Simulation summary

r²SCAN predicts that 4H-SZn (space group P6<sub>3</sub>mc, #186) has a shear modulus μ of 36 GPa and a Young's modulus E of 93 GPa. Measurements on SZn (F-43m) find a shear modulus of 30.9 GPa (isotropic average of measured elastic constants). Measurements on SZn (phase not stated) find a Young's modulus of 74.5 GPa (FLIR grade).
r²SCAN+U gives CuPtO2 (space group Pmmm) a shear modulus μ of 25 GPa and a Young's modulus E of 72 GPa.
r²SCAN gives MgS (space group P6<sub>3</sub>mc, #186) a shear modulus μ of 21 GPa and a Young's modulus E of 57 GPa.
r²SCAN predicts that CuLaZn<sub>12</sub> (space group Fm-3c, #226) has a shear modulus μ of 65 GPa and a Young's modulus E of 160 GPa.
r²SCAN+rVV10 gives HgCdAsP3 (space group C2) a shear modulus μ of 23 GPa and a Young's modulus E of 60 GPa.
r²SCAN+rVV10 predicts that As<sub>4</sub>CdGa<sub>6</sub>Se<sub>4</sub> (space group F-43m, #216) has a shear modulus μ of 31 GPa and a Young's modulus E of 79 GPa.
r²SCAN+rVV10 predicts that MgO (space group Fm-3m, #225) has a shear modulus μ of 138 GPa and a Young's modulus E of 326 GPa. In experiments on it, the shear modulus is 130.3 GPa (periclase, 298 K, isotropic average) and the Young's modulus is 310 GPa (ceramic, 298 K).
GGA-PBEsol predicts that OSc<sub>3</sub>Si (space group Pm-3m, #221) has a shear modulus μ of 49 GPa and a Young's modulus E of 130 GPa.
r²SCAN predicts that Au<sub>2</sub>S<sub>4</sub>SnZn (space group C2/m, #12) has a shear modulus μ of 18 GPa and a Young's modulus E of 50 GPa.
r²SCAN predicts that delta-NOTa has a shear modulus μ of 73 GPa and a Young's modulus E of 198 GPa.
r²SCAN gives CaO<sub>6</sub>Pt<sub>3</sub> (space group C2/m, #12) a shear modulus μ of 48 GPa and a Young's modulus E of 113 GPa.
r²SCAN predicts that CHfNb (space group Pmn2<sub>1</sub>, #31) has a shear modulus μ of 109 GPa and a Young's modulus E of 278 GPa.